Computed values

Task: estimate the vdW-DF3-opt2 result for TaV2Si6 (C222).
Answer: cell volume per atom 13 Å^3/atom

Task: estimate the GGA-PBEsol result for Ta5Zr2 (I4/mmm).
Answer: cell volume per atom 19 Å^3/atom

Q: What does HSE give for UZn2P2O10 (C2/m)?
A: The cell volume per atom is 13 Å^3/atom.

Q: What does r²SCAN give for Au3InBi (P3m1) ((0001)-plane biaxial strain: +2%)?
A: The cell volume per atom is 24 Å^3/atom.

Q: What does r²SCAN give for Co2Ni3Pt5Cu6 (P1) (ordered P1 structure with 59% unlike-atom pairs)?
A: The cell volume per atom is 13 Å^3/atom.

Task: estimate the GGA-PBEsol result for copper gallium oxide (Pm).
Answer: cell volume per atom 12 Å^3/atom
As measured, CuGaO2 (R-3m) has a volume of 11.32 Å³/atom (diffraction).

Q: What does SevenNet-0 (machine-learned potential) give for BaLa5Se8 (I-4)?
A: The cell volume per atom is 28 Å^3/atom.

Task: estimate the r²SCAN result for LiCoC2O6 (R-3).
Answer: cell volume per atom 9 Å^3/atom